DFT results

r2SCAN meta-GGA predicts that K₂NbO₃(OH) [No. 4] has a mean atomic volume of 13 Å3/atom.
DFT (PBEsol) predicts that SrCaZr2O6 [P42mc] has a mean atomic volume of 13 Å3/atom.
r2SCAN meta-GGA predicts that BaCdS₂ [No. 62] has a mass density of 4.77 g/cc and an E_coh of 3.87 eV per atom.
r²SCAN+rVV10 predicts that BaPb2Sb [P4/mmm] has a mass density of 8.73 g/cc, an energy relative to competing phases of 93 meV per atom, an E_coh of 3.34 eV per atom and a density of states at the Fermi energy of 0.58 per eV per atom.
r2SCAN meta-GGA gives KBaNbO₄ [No. 107] a mass density of 5.06 g/cc and an E_coh of 5.83 eV per atom.
As measured, ZnIn2Se4 (I-4) has a volume of 26.60 Å³/atom (diffraction). HSE06+D3 predicts that ZnIn₂Se₄ [No. 156] has a mean atomic volume of 25 Å3/atom.
r2SCAN meta-GGA predicts that ZrSi₂ [No. 63] has a magnetic moment of 0.0 μB/atom.
r²SCAN+rVV10 predicts that ordered In₀.₇₅Al₀.₂₅Se [No. 160] has a magnetic moment of 0.0 μB/atom.
r2SCAN meta-GGA gives Li₂TiCl₆ [No. 162] an optical dielectric constant calculated with r2SCAN of 4.19.
r2SCAN meta-GGA predicts that Na₁₁Li(PO₄)₄ [No. 114] has a mean atomic volume of 12 Å3/atom.
DD-r²SCANH with spin-orbit coupling predicts that Rb₂AuAs [No. 63] has an offset of the lowest direct gap above the band gap computed with DD-r²SCANH of 0.00 eV.
r2SCAN meta-GGA gives La2NBr2Cl [Ibam] a magnetic moment of 0.0 μB/atom.
r2SCAN meta-GGA gives NiCuSn₂ [No. 194] an electron-phonon resistivity at 300 K of 8 μΩ-cm.
DFT (PBEsol) gives NbPtAu [No. 44] a formation enthalpy of -0.5 eV per atom.
r2SCAN meta-GGA gives W₃Pt [No. 11] a mean atomic volume of 16 Å3/atom.
In experiments on KAsF6 (R-3), the volume is 14.17 Å³/atom (291 K, diffraction). r2SCAN meta-GGA predicts that rhombohedral KAsF₆ has a mean atomic volume of 16 Å3/atom.